According to HSE06@PBE, 4H-ZnS has a calculated direct gap E_g,dir of 3.598 eV. As measured, ZnS (P63mc) has a band gap of 3.85 eV (4H).
At the DFT-HSE06 level, Ba₂YPaO₆ [Fm3̄m] (under 2.5 GPa pressure) shows a calculated direct gap E_g,dir of 5.590 eV.
At the DFT-PBE level, Sr2CaTi3O9 [Cmmm] (+2% uniaxial strain along [010]) shows a calculated direct gap E_g,dir of 2.170 eV.
At the DFT-PBEsol level, SiO₂ [P6₂22] (-1.2% isotropic strain within the (0001) plane) shows a calculated direct gap E_g,dir of 5.849 eV. As measured, unstrained SiO2 (P42/mnm) has an optical gap of 8.75 eV (single crystal, 290 K, optical absorption threshold).
According to HSE06@PBE, Lu2HgS4 [Fd-3m] has a calculated direct gap E_g,dir of 1.312 eV.
At the GW (G₀W₀@PBE) level, tetragonal BaTiO₃ shows a calculated direct gap E_g,dir of 3.725 eV. In the lab, it shows a smallest direct gap of 3.05 eV (tetragonal, single crystal, 298 K, from k^2 extrapolation, optical absorption edge).
At the r²SCAN+rVV10 level, TiSn₃S₇Se [P3m1] shows a calculated direct gap E_g,dir of 0.353 eV.
At the rev-vdW-DF2 level, SiGe [Pm] shows a calculated direct gap E_g,dir of 0.341 eV.
According to optB86b-vdW, beta-GaN has a calculated direct gap E_g,dir of 1.671 eV. Measurements on GaN (F-43m) find a band gap of 3.3 eV (zincblende, low temperature).
According to GW (G₀W₀@PBE), InGaAlAs₃ [P3m1] (+5.4% [0001]/[112̄0] shear strain) has a calculated direct gap E_g,dir of 0.536 eV.
At the DFT-PBE level, Al6PAs5 [P3m1] (on the lattice of Ga6PAs5) shows a calculated direct gap E_g,dir of 1.648 eV.
At the DFT-PBE level, CdS [P6₃mc] shows a calculated direct gap E_g,dir of 1.185 eV. In experiments on CdS (cubic, F-43m), the band gap is 2.5 eV (direct).